Computed values

## monoclinic Fe2O(SO4)2 [C2/m]
r2SCAN+U results
largest atomic magnetic moment: 3.98 μB
magnetic polarization J: 0.00 T
E(lowest non-FM order) − E(FM): -151 meV per magnetic atom

## orthorhombic NaGdTiO4 [Pbcm]
r2SCAN+U results
largest atomic magnetic moment: 6.83 μB
magnetic polarization J: 0.00 T
E(lowest non-FM order) − E(FM): -3 meV per magnetic atom

## orthorhombic Sr3PuN4 [Fmm2]
r²SCAN results
largest atomic magnetic moment: 2.10 μB
magnetic polarization J: 0.17 T
E(lowest non-FM order) − E(FM): 2 meV per magnetic atom

## tetragonal Ti4TaAl3 [P4/mmm]
r²SCAN results
remark: the magnetic order is undecided
largest atomic magnetic moment: 0.24 μB
magnetic polarization J: 0.00 T
modulus of the electron spin polarization P(E_F): 0.00 %
E(lowest non-FM order) − E(FM): -1 meV per magnetic atom

## orthorhombic Ba3Fe2TiO8 [Ama2]
r2SCAN+U results
largest atomic magnetic moment: 3.74 μB
magnetic polarization J: 0.00 T
E(lowest non-FM order) − E(FM): -24 meV per magnetic atom

## tetragonal CaMnC [P42/nnm]
r²SCAN results
largest atomic magnetic moment: 2.96 μB
magnetic polarization J: 0.00 T
modulus of the electron spin polarization P(E_F): 0.00 %
E(lowest non-FM order) − E(FM): -129 meV per magnetic atom

## triclinic SrRhF6 [P-1]
r²SCAN results
remark: the magnetic order is undecided
largest atomic magnetic moment: 0.58 μB
magnetic polarization J: 0.11 T

## 1T-CrSe2
r2SCAN+rVV10 results
largest atomic magnetic moment: 2.65 μB
magnetic polarization J: 0.44 T
modulus of the electron spin polarization P(E_F): 53 %
E(lowest non-FM order) − E(FM): 10 meV per magnetic atom

## Ca3Fe2Re2O12 [P1]
r2SCAN+U results
largest atomic magnetic moment: 3.52 μB
magnetic polarization J: 0.00 T
E(lowest non-FM order) − E(FM): -6 meV per magnetic atom

## cubic Pu6In2C [Fm-3m]
r²SCAN results
largest atomic magnetic moment: 4.59 μB
magnetic polarization J: 1.77 T
modulus of the electron spin polarization P(E_F): 69 %
E(lowest non-FM order) − E(FM): 130 meV per magnetic atom

## triclinic Li3Mn3Ti2O10 [P-1]
r2SCAN+U results
largest atomic magnetic moment: 3.29 μB
magnetic polarization J: 0.00 T
E(lowest non-FM order) − E(FM): -22 meV per magnetic atom

## hexagonal ZrMn6Ga2Sn4 [P6/mmm]
r²SCAN results
largest atomic magnetic moment: 3.63 μB
magnetic polarization J: 0.00 T
modulus of the electron spin polarization P(E_F): 0.00 %
E(lowest non-FM order) − E(FM): -16 meV per magnetic atom

## Co5Al3 [Cmmm]
r²SCAN results
largest atomic magnetic moment: 2.22 μB
magnetic polarization J: 0.76 T
modulus of the electron spin polarization P(E_F): 83 %
E(lowest non-FM order) − E(FM): 58 meV per magnetic atom

## hexagonal YFeAl [P-62m]
r²SCAN results
largest atomic magnetic moment: 2.57 μB
magnetic polarization J: 0.06 T
modulus of the electron spin polarization P(E_F): 12 %
E(lowest non-FM order) − E(FM): -114 meV per magnetic atom
expt.: YFeAl (MgZn2 type, P63/mmc): saturation moment per atom 0.033 μB

## orthorhombic CrWO4 [Cmmm]
r²SCAN results
largest atomic magnetic moment: 2.36 μB
magnetic polarization J: 0.00 T
E(lowest non-FM order) − E(FM): -40 meV per magnetic atom

## orthorhombic Zr2CoNi [Amm2]
r²SCAN results
largest atomic magnetic moment: 0.89 μB
magnetic polarization J: 0.00 T
modulus of the electron spin polarization P(E_F): 0.00 %
E(lowest non-FM order) − E(FM): -9 meV per magnetic atom

## cubic Ti3Sb [Pm-3n]
r²SCAN results
largest atomic magnetic moment: 0.59 μB
magnetic polarization J: 0.42 T
modulus of the electron spin polarization P(E_F): 3 %
E(lowest non-FM order) − E(FM): 14.4 meV per magnetic atom

## tetragonal spinel CuCr2O4
r2SCANh results
largest atomic magnetic moment: 2.40 μB
magnetic polarization J: 0.00 T
E(lowest non-FM order) − E(FM): -5 meV per magnetic atom
expt.: ordered moment 2.61 μB (for Cr, the total of its ferrimagnetic and antiferromagnetic components, at 2 K, by neutron diffraction, on a powder), saturation moment per atom 0.071 μB (tetragonally distorted normal spinel, approximate value)

## tetragonal CrGeSbO6 [P42nm]
r2SCAN+U results
largest atomic magnetic moment: 2.42 μB
magnetic polarization J: 0.00 T
E(lowest non-FM order) − E(FM): -2 meV per magnetic atom

## Heusler TiMnCo2 [Fm-3m]
r²SCAN results
largest atomic magnetic moment: 3.35 μB
magnetic polarization J: 1.17 T
modulus of the electron spin polarization P(E_F): 84 %
E(lowest non-FM order) − E(FM): 163 meV per magnetic atom

## Ho2Sc [R-3m]
r²SCAN results
remark: 4f moments left out
largest atomic magnetic moment: 0.23 μB
magnetic polarization J: 0.00 T
modulus of the electron spin polarization P(E_F): 0.00 %
E(lowest non-FM order) − E(FM): -13 meV per magnetic atom

## orthorhombic La5Sn2Bi2 [Cmce]
r²SCAN results
largest atomic magnetic moment: 0.16 μB
magnetic polarization J: 0.03 T
modulus of the electron spin polarization P(E_F): 43 %

## monoclinic Cu(IO3)2 [P21]
r2SCAN+U results
largest atomic magnetic moment: 0.74 μB
magnetic polarization J: 0.00 T
E(lowest non-FM order) − E(FM): -1 meV per magnetic atom

## orthorhombic Ni4Si [Cmmm]
r²SCAN results
remark: the magnetic order is undecided
largest atomic magnetic moment: 0.36 μB
magnetic polarization J: 0.21 T
modulus of the electron spin polarization P(E_F): 47 %
E(lowest non-FM order) − E(FM): 3 meV per magnetic atom